## HfSeTe (P2/m), +2.4% axial strain in the [100] direction
PBE0 results
computed E_gap: 0.00 eV

## CrWN2 (R-3m)
GGA-PBEsol results
remark: not the ground state
crystal density: 11.71 g cm⁻³
nearest-neighbor distance averaged over all atoms: 2.080 Å
a: 2.917 Å
c-axis length: 15.23 Å
W-site bond length averaged over the 6 nearest neighbours: 2.170 Å

## Ti₂Pt₂S₇Se (Cm), lattice parameters set to Sn₂Pt₂S₇Se values
GGA-PBE results
electron effective mass: 0.52 m_0

## ilmenite NiTiO₃, -2.4% axial strain in the [11̄00] direction
PET-OMat-S (machine-learned potential) results
volume: 10.3 Å³/atom
measured: unstrained NiTiO3 (R-3): volume 10.08 Å³/atom (diffraction)

## beryllium cadmium zinc sulfide (BeCdZnS₃) (P3m1)
GW (G0W0@PBE) results
computed direct gap Eg,dir: 2.815 eV

## Mg₂GeSiO₆ (R3)
r²SCAN results
remark: without LO-TO splitting
highest optical phonon frequency at Γ: 755 cm⁻¹

## Fe (I4/mmm), +4.5% shear strain between [100] and [001]
GGA-PBE results
computed E_gap: 0.00 eV
measured: unstrained Fe (Im-3m): band gap 0 eV (a metal, no gap)

## magnesium beryllium arsenide (MgBe₂As₂) (P3̄m1)
LDA results
bulk modulus B0: 85 GPa

## W₄Se₃Te₅ (Pm), biaxial ε∥ = +1.5%, (001) plane
optB88-vdW results
average DOS within approximately ±0.4 eV of the Fermi level: 0.280 states/eV per atom
elastic strain energy: 6.191 meV atom⁻¹
half-trace of the in-plane stress tensor (compression negative): 2.474 GPa

## lutetium ruthenium boride (LuRu₃B₂) (P6/mmm), +3% biaxial strain parallel to (0001), zero out-of-plane strain
PET-OMat-S (machine-learned potential) results
elastic strain energy: 34.84 meV atom⁻¹
half-trace of the in-plane stress tensor (compression negative): 13.29 GPa

## lanthanum aluminum ruthenium selenide (La₂AlRuSe₆) (P4/mmm)
MACE-MPA-0 (machine-learned potential) results
formation energy: -0.90 eV/atom

## BaAlSiH (P3m1)
optB88-vdW results
formation energy: -0.54 eV/atom

## 3R-YCuO₂, at a pressure of 1.5 GPa
HSE results
computed E_gap: 3.95 eV
measured: YCuO2 (phase not stated) at ambient pressure: optical gap 3.5 eV

## cadmium zinc oxide (Cd₅ZnO₆) (Cm)
r²SCAN results
remark: doubtful: it includes the strain energy of another functional's geometry
formation energy: -1.24 eV/atom

## lithium iron tungsten oxide (Li₄Fe₃WO₈) (R3̄m)
r²SCAN results
largest atomic spin magnetic moment: 3.670 Bohr magnetons

## lead tin selenide (Pb₄SnSe₅) (I4/mmm)
LDA results
volume: 27.8 Å³/atom